{"formula": "AlIrTa₂O₈", "sg": "P2", "xc": "HSE06", "formation energy [eV per atom]": -2.46}
{"formula": "Li₂BeSiC₂", "sg": "I4̄2d", "xc": "r²SCAN", "formation energy [eV per atom]": -0.06}
{"formula": "Al₄Cr₅Se₁₂", "sg": "P2/m", "xc": "r²SCAN+U+rVV10", "formation energy [eV per atom]": -0.80}
{"formula": "Ge₃Sb₄O₁₂", "sg": "I4̄3d", "xc": "r²SCAN", "formation energy [eV per atom]": -1.59}
{"formula": "RhSn₁₀Ge₄SbO₃₂", "sg": "Cm", "xc": "HSE06", "formation energy [eV per atom]": -1.59}
{"formula": "ZrCoGa₂Al₃", "sg": "Cmmm", "xc": "r²SCAN", "formation energy [eV per atom]": -0.48}
{"formula": "BaCu₂O₄", "sg": "P4/mnc", "xc": "r²SCAN+U", "formation energy [eV per atom]": -1.37}
{"formula": "BaInAsTe", "sg": "P21/c", "xc": "r²SCAN+rVV10", "formation energy [eV per atom]": -1.02}
{"formula": "Bi2Se3", "sg": "R-3m", "experiment": "formation enthalpy -139 kJ/mol (at 298 K, by electromotive force measurements)", "xc": "HSE06+D3", "formation energy [eV per atom]": -0.42}
{"formula": "Nb₇VO₂₀", "sg": "Immm", "xc": "GGA-PBEsol", "formation energy [eV per atom]": -2.65}
{"formula": "MnV₂O₇", "sg": "Cc", "xc": "r²SCAN+U", "formation energy [eV per atom]": -2.13}
{"formula": "cristobalite-type boron arsenate", "xc": "r²SCAN", "formation energy [eV per atom]": -1.82}